First-principles data

PET-OMAD-S (machine-learned potential) run on GaBSb2 (No. 156) finished: V/N = 23 Å^3/atom
GGA-PBE run on CdCuCo4O8 (No. 216) finished: V/N = 10 Å^3/atom
SevenNet-l3i5 (machine-learned potential) run on HCrO2 (Pm) (remark: doubtful) finished: V/N = 9 Å^3/atom [lab value: HCrO2 (Pmn21): volume = 7.82 Å³/atom (diffraction)]
GGA-PBEsol run on Fe3Se4 (triiron tetraselenide) (No. 12), no spin finished: V/N = 15 Å^3/atom [lab value: Fe3Se4 (C2/m): volume = 17.70 Å³/atom (diffraction)]
GGA-PBE run on Ta3NbO10 (No. 25), +1.5% biaxial strain in the (001) plane finished: V/N = 13 Å^3/atom
LDA run on Ge2Al2O5 (No. 164) finished: V/N = 11 Å^3/atom
GGA-PBE run on orthorhombic lanthanum yttrium oxide (No. 62) finished: V/N = 15 Å^3/atom
r²SCAN run on ThCu2Sn2 (No. 129), -2% biaxial strain in the (001) plane finished: V/N = 20 Å^3/atom
revTPSS run on rock-salt YAs (Fm-3m) finished: V/N = 24 Å^3/atom [lab value: volume = 24.21 Å³/atom (diffraction)]
SevenNet-l3i5 (machine-learned potential) run on CoCu (No. 8) finished: V/N = 11 Å^3/atom
GGA-PBEsol run on MgHgSe2 (No. 160), +2% biaxial strain in the (10-10) plane finished: V/N = 29 Å^3/atom
SevenNet-l3i5 (machine-learned potential) run on GeScSbS4 (I-4m2) finished: V/N = 22 Å^3/atom
revPBE run on SnSi7 (No. 215), +1% biaxial strain in the (001) plane finished: V/N = 23 Å^3/atom
PET-OMAD-S (machine-learned potential) run on Sc2GeSiO7 (Cm), +2.4% biaxial strain in the (010) plane finished: V/N = 12 Å^3/atom
LDA run on CdSnO3 (C2/m), +1% biaxial strain in the (010) plane finished: V/N = 14 Å^3/atom
r²SCAN run on GaAl3S4 (No. 121) finished: V/N = 21 Å^3/atom